Computed values

Q: What does r2SCAN give for a Sb-for-Ge substitution (Sb<sub>Ge</sub>) in GeIn<sub>2</sub>Te (I-42d, no. 122) (1 in 8)?
A: The unit-cell parameter a is 6.448 angstrom, the cell parameter along the c axis is 12.88 angstrom, the mean dopant–neighbour distance over the 4 closest atoms is 2.835 angstrom and the atomic volume change ΔΩ/Ω<sub>0</sub> is 2.161 %.

Q: What does r2SCAN give for AsSc<sub>5</sub>Se<sub>5</sub> (C2/m, no. 12)?
A: The unit-cell parameter a is 12.18 angstrom, the b lattice parameter is 5.439 angstrom, the cell parameter along the c axis is 7.673 angstrom, the D<sub>calc</sub> is 4.781 g cm⁻³, the avg. NN distance r<sub>NN</sub> is 2.690 angstrom and the interaxial angle β in the conventional cell is 108.3 degrees.

Q: What does r2SCAN+rVV10 give for an O-for-S substitution (O<sub>S</sub>) (2-fold site) in S<sub>4</sub>Tl<sub>4</sub>Zr (C2/m, no. 12) (1 in 12)?
A: The unit-cell parameter a is 14.02 angstrom, the b lattice parameter is 3.780 angstrom, the cell parameter along the c axis is 10.49 angstrom, the mean dopant–neighbour distance over the 2 closest atoms is 2.021 angstrom and the atomic volume change ΔΩ/Ω<sub>0</sub> is -1.324 %.

Task: estimate the r2SCAN result for a Co-for-Fe substitution (Co<sub>Fe</sub>) (site 2 of 2) in hexagonal BaFeO<sub>3</sub> (1 in 6).
Answer: unit-cell parameter a 5.634 angstrom, cell parameter along the c axis 13.69 angstrom, mean dopant–neighbour distance over the 6 closest atoms 1.913 angstrom and atomic volume change ΔΩ/Ω<sub>0</sub> 0.477 %

Task: estimate the r2SCAN result for Ca3Cu3As2Sb (P-62m).
Answer: unit-cell parameter a 6.932 angstrom, cell parameter along the c axis 4.287 angstrom, D<sub>calc</sub> 5.422 g cm⁻³, avg. NN distance r<sub>NN</sub> 2.768 angstrom and mean nearest-neighbour (NN) distance of arsenic for a coordination number of 9 2.859 angstrom

Task: estimate the r2SCAN result for a Cd-for-Cu substitution (Cd<sub>Cu</sub>) in CuSbSn (F-43m, no. 216) (1 in 8).
Answer: unit-cell parameter a 6.596 angstrom, mean dopant–neighbour distance over the 8 closest atoms 3.024 angstrom and atomic volume change ΔΩ/Ω<sub>0</sub> 3.803 %

Task: estimate the PBEsol result for Co<sub>2</sub>Cu<sub>5</sub> (Immm, no. 71).
Answer: unit-cell parameter a 2.451 angstrom, b lattice parameter 3.609 angstrom, cell parameter along the c axis 17.51 angstrom, D<sub>calc</sub> 9.341 g cm⁻³, avg. NN distance r<sub>NN</sub> 2.451 angstrom and mean nearest-neighbour (NN) distance of cobalt for a coordination number of 12 2.498 angstrom

Task: estimate the r2SCAN+D3(BJ) result for 4H-tin disulfide (P6<sub>3</sub>mc, no. 186).
Answer: unit-cell parameter a 3.660 angstrom and cell parameter along the c axis 11.91 angstrom
In the lab, it shows a = 3.65, c = 11.8 Å (berndtite-4H).

Task: estimate the HSE06 result for magnesium telluride (P4<sub>2</sub>/mnm, no. 136).
Answer: unit-cell parameter a 7.806 angstrom, cell parameter along the c axis 4.629 angstrom, D<sub>calc</sub> 3.577 g cm⁻³, avg. NN distance r<sub>NN</sub> 2.782 angstrom and closest atom–atom distance 2.782 angstrom
Measurements on MgTe (phase not stated) find a density of 3.86 g/cm³.

Q: What does r2SCAN+D3(BJ) give for PtSe<sub>8</sub>SnZr<sub>2</sub> (P3m1, no. 156)?
A: The unit-cell parameter a is 3.773 angstrom and the cell parameter along the c axis is 23.97 angstrom.

Q: What does HSE06 give for monazite-type calcium selenate (P2<sub>1</sub>/c, no. 14)?
A: The unit-cell parameter a is 6.748 angstrom, the b lattice parameter is 7.139 angstrom, the cell parameter along the c axis is 8.340 angstrom and the interaxial angle β in the conventional cell is 127.2 degrees.
Experimentally, it has b = 7.05 Å (powder diffraction, on the paper's own axes).

Q: What does r2SCAN give for Co<sub>3</sub>FeMg<sub>2</sub> (R-3m, no. 166)?
A: The unit-cell parameter a is 4.863 angstrom and the cell parameter along the c axis is 11.92 angstrom.

Task: estimate the r2SCAN result for ferric oxide (R-3c, no. 167).
Answer: unit-cell parameter a 4.778 angstrom and cell parameter along the c axis 13.12 angstrom
As measured, it has a = 5.033, c = 13.749 Å (rhombohedral).

Task: estimate the r2SCAN result for L12 CoPt<sub>3</sub>.
Answer: unit-cell parameter a 3.870 angstrom
Experiment gives it a = 3.831 Å (ordered Cu3Au type).

Q: What does r2SCAN give for Mn4AlC2As (P-6m2)?
A: The unit-cell parameter a is 2.962 angstrom and the cell parameter along the c axis is 12.04 angstrom.

Q: What does r2SCAN give for Ni<sub>5</sub>Pt<sub>3</sub> (Cmmm, no. 65)?
A: The unit-cell parameter a is 7.202 angstrom, the b lattice parameter is 7.474 angstrom and the cell parameter along the c axis is 3.728 angstrom.

Task: estimate the r2SCAN result for an In-for-Cd substitution (In<sub>Cd</sub>) (site 2 of 2) in Be<sub>2</sub>Cd<sub>2</sub>S<sub>7</sub>Zn<sub>3</sub> (Cm, no. 8) (1 in 6).
Answer: unit-cell parameter a 12.66 angstrom, b lattice parameter 3.755 angstrom, cell parameter along the c axis 11.56 angstrom, mean dopant–neighbour distance over the 4 closest atoms 2.643 angstrom and atomic volume change ΔΩ/Ω<sub>0</sub> 0.709 %

Task: estimate the r2SCAN result for Al<sub>2</sub>CoCuNi (P3m1, no. 156).
Answer: unit-cell parameter a 3.926 angstrom and cell parameter along the c axis 4.850 angstrom

Task: estimate the HSE06 result for Ga<sub>2</sub>Hf<sub>3</sub>Ni<sub>4</sub>Sb<sub>2</sub>Zr (C2, no. 5).
Answer: unit-cell parameter a 8.420 angstrom, b lattice parameter 11.89 angstrom, cell parameter along the c axis 5.954 angstrom, D<sub>calc</sub> 9.799 g cm⁻³, avg. NN distance r<sub>NN</sub> 2.544 angstrom and interaxial angle β in the conventional cell 135.0 degrees

Q: What does r2SCAN give for K2CdO2 (Pbcn)?
A: The unit-cell parameter a is 9.968 angstrom, the b lattice parameter is 6.173 angstrom and the cell parameter along the c axis is 6.198 angstrom.
When it is measured, a = 10.089, b = 6.186, c = 6.152 Å (diffraction, on the paper's own axes).

Q: What does r2SCAN give for a Mo-for-Pt substitution (Mo<sub>Pt</sub>) in L12 Ni<sub>3</sub>Pt (1 in 8)?
A: The unit-cell parameter a is 3.619 angstrom, the mean dopant–neighbour distance over the 12 closest atoms is 2.533 angstrom and the atomic volume change ΔΩ/Ω<sub>0</sub> is -0.318 %.

Task: estimate the r2SCAN result for a Fe-for-Co substitution (Fe<sub>Co</sub>) (site 1 of 2) in C14 Laves phase Co<sub>2</sub>Nb (1 in 24).
Answer: unit-cell parameter a 4.807 angstrom, cell parameter along the c axis 7.877 angstrom, mean dopant–neighbour distance over the 6 closest atoms 2.424 angstrom and atomic volume change ΔΩ/Ω<sub>0</sub> 0.322 %

Task: estimate the rVV10 result for Sb<sub>6</sub>Se<sub>4</sub>Te<sub>5</sub> (C2/m, no. 12).
Answer: unit-cell parameter a 20.28 angstrom, b lattice parameter 4.272 angstrom and cell parameter along the c axis 14.09 angstrom

Task: estimate the PBEsol result for CeRh$_2$Ge$_2$ (I4/mmm).
Answer: unit-cell parameter a 4.107 angstrom, cell parameter along the c axis 10.36 angstrom, D<sub>calc</sub> 9.332 g cm⁻³, avg. NN distance r<sub>NN</sub> 2.589 angstrom and closest atom–atom distance 2.445 angstrom
In experiments on it, a = 4.15, c = 10.468 Å (ThCr2Si2 type).